First-principles data

PtSi (No. 194), P = 12 GPa by PET-MAD-S 1.6 (machine-learned potential) -> volume 15 Å³ per atom [measured: PtSi (Pnma) at ambient pressure: volume = 14.95 Å³/atom (diffraction)]
CuPt-ordered GaAlAs$_2$ by PET-OMat-S+D3(BJ) (machine-learned potential) -> volume 23 Å³ per atom
ScAlO$_3$ (No. 155), +1.5% uniaxial strain parallel to [0001] by rigid-ion Morse (force field) -> volume 10 Å³ per atom [measured: unstrained ScAlO3 (Pnma): volume = 9.30 Å³/atom (283 K, diffraction)]
BaSrTi$_2$O$_6$ (No. 38), -1.5% uniaxial strain parallel to [010] by rigid-ion Morse (force field) (remark: doubtful) -> volume 12 Å³ per atom
KMgSb (No. 129) by PET-OMat-S (machine-learned potential) -> volume 33 Å³ per atom [measured: volume = 31.65 Å³/atom (diffraction)]
YPtBi (No. 131) by SevenNet-0 (machine-learned potential) -> volume 26 Å³ per atom
MgZnO$_2$ (No. 156) by DFT (LDA) -> volume 11 Å³ per atom
KLaTi$_2$O$_6$ (No. 38) by MACE-MPA-0 (machine-learned potential) -> volume 12 Å³ per atom
Sr2BiTaO6 (P4/mmm) by DFT-PBEsol -> volume 15 Å³ per atom
Al$_2$InGaO$_6$ (No. 187) by DFT-PBEsol -> volume 11 Å³ per atom
cubic ZrO$_2$, P = 4 GPa by PET-OMAD-S (machine-learned potential) -> volume 11 Å³ per atom [measured: ZrO2 (Fm-3m) at ambient pressure: volume = 11.34 Å³/atom (diffraction)]
ZnSn3O4 (P4mm), at 3 GPa by PBE+D3(BJ)+U -> volume 16 Å³ per atom
V2N (R-3m) by DFT-PBEsol -> volume 10 Å³ per atom
Ta4VC5 (C2/m), at 3 GPa by DFT-r2SCAN -> volume 11 Å³ per atom
NaAgS (No. 62), P = 4 GPa by DFT-PBE -> volume 18 Å³ per atom
KSrNbBiO6 (F-43m) by DFT-PBEsol -> volume 14 Å³ per atom